Simulation summary

## layered LiNiO2 (R-3m, no. 166), +1.5% (0001) biaxial strain
GGA-PBE results
average volume per atom: 8.8 Å³/atom

## WTaGeSi3 (Cm)
r²SCAN results
average volume per atom: 14.4 Å³/atom

## MgPdTe4 (P21/c, no. 14)
GGA-PBEsol results
average volume per atom: 26.4 Å³/atom

## Pd9In2Sn (P-3m1, no. 164)
r²SCAN results
average volume per atom: 16.1 Å³/atom

## MnFe2Ni2 (I4mm), +1% uniaxial strain along [001]
GGA-PBE results
average volume per atom: 10.8 Å³/atom

## ZrTiN2 (P-6m2, no. 187), initial space group P-6m2
PET-OMAD-S (machine-learned potential) results
average volume per atom: 10.5 Å³/atom

## CdH2O2 (P-3m1, no. 164)
rev-vdW-DF2 results
average volume per atom: 10.0 Å³/atom
lab value: CdH2O2 (Cm): volume = 9.85 Å³/atom (diffraction)

## cubic BaZrO3 (Pm-3m), +1.6% uniaxial strain along [111]
PET-OMAD-S (machine-learned potential) results
average volume per atom: 14.7 Å³/atom
lab value: unstrained BaZrO3 (Pm-3m): volume = 14.73 Å³/atom (diffraction)

## WMoS2Se2 (Pm, no. 6)
r2SCAN+D3(BJ) results
average volume per atom: 19.1 Å³/atom

## 1T-SnSe2
vdW-DF-cx results
average volume per atom: 25.8 Å³/atom
lab value: volume = 25.74 Å³/atom (diffraction)

## La2NiZnSb4 (P-4m2, no. 115), -0.8% (110) biaxial strain
SevenNet-0 (machine-learned potential) results
average volume per atom: 25.1 Å³/atom

## Ti3Pt2CuAl6 (Imm2), +2% biaxial strain in the (010) plane
PET-OMAD-S (machine-learned potential) results
average volume per atom: 15.1 Å³/atom

## Re2W3S5Se5 (Cm, no. 8)
PBE+D3(BJ) results
average volume per atom: 18.8 Å³/atom

## Y2VPO8 (I-4m2, no. 119), -1% (001) biaxial strain
r²SCAN results
average volume per atom: 12.5 Å³/atom

## VAl5 (R-3c), +2% biaxial strain in the (0001) plane
GGA-PBE results
average volume per atom: 15.8 Å³/atom

## orthorhombic GeS (Pnma), +1.2% biaxial strain in the (100) plane
LDA results
average volume per atom: 19.3 Å³/atom
lab value: unstrained GeS (Pnma): volume = 20.48 Å³/atom (diffraction)